Simulation summary

crystal & space group & case & theory & result & experimental value \\
\hline
Ba₃Hf₂SnO₉ & P3̄m1 & fixed Ba₃Ti₂SnO₉ cell & HSE06 & calculated direct gap E_g,dir 6.461 eV & - \\
wurtzite AlP & P63mc & -0.8% biaxial strain in the (0001) plane & r2SCAN50 & calculated direct gap E_g,dir 5.739 eV & unstrained AlP (cubic, F-43m): smallest direct gap = 3.6 eV (4.2 K, at Γ point) \\
CdB2O4 & Cccm & - & PBEsol & calculated direct gap E_g,dir 3.096 eV & - \\
SrBiAsO₆ & P312 & - & HSE06 & calculated direct gap E_g,dir 3.497 eV & - \\
InN & F-43m & - & HSEsol & calculated direct gap E_g,dir 0.410 eV & band gap = 0.61 eV (zincblende, direct) \\
MgZnSn2As4 & I-4 & - & HSE06 & calculated direct gap E_g,dir 0.935 eV & - \\
In2AlBAs4 & Amm2 & at 4 GPa & HSE06 & calculated direct gap E_g,dir 0.329 eV & - \\
Sc2SSeTe & P21/m & - & LDA & calculated direct gap E_g,dir 0.629 eV & - \\
zinc-blende magnesium selenide & - & (001) plane strained biaxially by +1.6%, remaining dimensions unchanged & GLLB-SC & calculated direct gap E_g,dir 4.830 eV & unstrained MgSe (zinc blende, F-43m): band gap = 4.05 eV (300 K) \\
Mg₃HgSe₂Te₂ & P3m1 & fixed Cd₃HgSe₂Te₂ cell & PBEsol+SOC & calculated direct gap E_g,dir 0.221 eV & - \\
AgBr3 & R-3m & - & GFN1-xTB (tight binding) & calculated direct gap E_g,dir 1.344 eV & - \\
MgZrN₂ & R3̄m & (0001) in-plane biaxial strain of -2% & GLLB-SC & calculated direct gap E_g,dir 3.212 eV & - \\
In4AsP3 & Cm & - & WC & calculated direct gap E_g,dir 0.241 eV & - \\
Al4P2AsSb & Amm2 & +1.5% biaxial strain in the (001) plane, other dimensions held & LDA & calculated direct gap E_g,dir 0.636 eV & - \\
PbSnSSe & P2/m & (010) in-plane biaxial strain of -1.6% & HSEsol+SOC & calculated direct gap E_g,dir 0.416 eV; elastic strain energy 6.147 meV per atom; half-trace of the in-plane stress tensor (compression negative) -2.253 GPa & - \\
Rb₂NaKH₄ & Cmmm & - & WC & calculated direct gap E_g,dir 2.517 eV & - \\
Pb₂Zn₂STe₂Se & Pm & - & r2SCAN+SOC & calculated direct gap E_g,dir 1.243 eV & - \\
CuPt-ordered InAlP2 & R3m & -1% biaxial strain in the (0001) plane & LDA & calculated direct gap E_g,dir 1.395 eV & In0.5Al0.5P (zincblende random alloy, F-43m): smallest direct gap = 2.6 eV (film, low-temperature optical absorption) \\
CsRbLi₂S₂ & P4mm & - & DD-RSH-CAM & calculated direct gap E_g,dir 4.632 eV & - \\
SiGe & Pmma & - & HSEsol & calculated direct gap E_g,dir 1.107 eV & - \\
CsKPtH₂ & R3m & - & HSE06 & calculated direct gap E_g,dir 3.311 eV & - \\
CsIn₄I₅ & I4/m & - & r2SCAN & calculated direct gap E_g,dir 2.182 eV & - \\
α-hexacelsian (barium aluminosilicate) & - & - & HSE06 & calculated direct gap E_g,dir 6.902 eV & - \\
cubic diamond (carbon) & - & (110) in-plane biaxial strain of -2.4% & HSE06 & calculated direct gap E_g,dir 6.653 eV & unstrained C (diamond, Fd-3m): smallest direct gap = 7.3 eV \\
aluminium niobate & F4̄3m & - & PBEsol & calculated direct gap E_g,dir 5.204 eV & - \\
Rb₂CdZnP₂ & P6̄m2 & - & PBEsol0 & calculated direct gap E_g,dir 1.578 eV & - \\
Sr3AsBr3 & Pm-3m & - & LDA & calculated direct gap E_g,dir 1.182 eV & - \\
Cd₂Al₂O₅ & Ima2 & - & DD-r2SCANH & calculated direct gap E_g,dir 3.712 eV & - \\
CaSnAs₂O₈ & C2/m & - & DD-RSH-CAM & calculated direct gap E_g,dir 6.707 eV & - \\
TlTaF₆ & R3̄m & - & DD-RSH-CAM & calculated direct gap E_g,dir 9.274 eV & - \\
chalcopyrite CuBS₂ & - & (100) plane strained biaxially by +2.25%, remaining dimensions unchanged & r2SCAN-L & calculated direct gap E_g,dir 2.028 eV & CuBS2 (I-42d): optical gap = 3.61 eV (at an unstated temperature, by diffuse reflectance, on a powder) \\
niobium dioxyfluoride & Cc & - & HSE06+D3(BJ) & calculated direct gap E_g,dir 3.914 eV & NbO2F (alloy, Pm-3m): band gap = 3.29 eV (UV-vis diffuse reflectance) \\